DFT results

Within PBE0@PBE, Li2ZnSi2O6 (P2, No. 3) is found to have a calculated band gap of 6.61 eV.

As measured, BaS (Fm-3m) has a band gap of 3.8 eV (rock salt). rock-salt BaS (Fm-3m) was studied in LDA, where its calculated band gap equals 1.97 eV.

SnSiO4 (C2221, No. 20) was studied in PBE0@PBE, where its calculated band gap equals 5.53 eV.

When CsPbCl2Br (alloy, Pnma) is measured, the band gap is 2.88 eV. CsPbCl2Br perovskite (P4/mmm, No. 123) was studied in SCAN, where its calculated band gap equals 1.87 eV.

A (100) film of NiSb2 (~10 Å thick) was studied in PBE, where its calculated band gap equals 0.00 eV.

Within GW (G0W0 from PBE), K2O6BrCl (R3m, No. 160) is found to have a calculated band gap of 7.40 eV.

The (100) surface of InGaS2 (Pmn21) (5.7 Å film) was studied in HSE06@PBE, where its calculated band gap equals 1.66 eV.

A sheet of TaWS4 (Cm, No. 8) (2-layer) was studied in optB88-vdW, where its calculated band gap equals 0.00 eV.

the K2PbPCl (100) surface (Cmmm, No. 65) (6.5 Å thick film) was studied in SCAN, where its calculated band gap equals 0.00 eV.

The (010) surface of GeSiO4 (Cmmm) (6.1 Å film) was studied in PBEsol, where its calculated band gap equals 2.41 eV.

A (001) film of In (about 13 Å thick, with Al for the outermost In) was studied in PBEsol, where its calculated band gap equals 0.00 eV.

Experiment gives Mo0.5W0.5Se2 (monolayer, P63/mmc) an optical gap of 1.65 eV (monolayer, 12 K, photoluminescence). Within HSE06@PBE, WMoSe4 (Pmma, No. 51) is found to have a calculated band gap of 1.20 eV.

In the lab, bulk InTe (I4/mcm) shows a band gap of 0.22 eV (polycrystal, optical absorption). Within r2SCAN, the (101) surface of InTe (I4/mcm) (10.8 Å film) is found to have a calculated band gap of 0.00 eV.

As measured, bulk ZnS2 (Pa-3) has a band gap of 2.7 eV. Within HSE06@PBE, the ZnS2 (001) surface (Pa-3, No. 205) (9.0 Å thick film) is found to have a calculated band gap of 2.39 eV.

Experiment gives bulk SiO2 (hexagonal, P3121) a band gap of 8.9 eV (direct). Within PBE, the SiO2 (010) surface (Pna21, No. 33) (10.7 Å thick film) is found to have a calculated band gap of 3.71 eV.

The (100) surface of ZnCl2 (Pna21) (6.4 Å film) was studied in HSE06@PBE, where its calculated band gap equals 5.94 eV.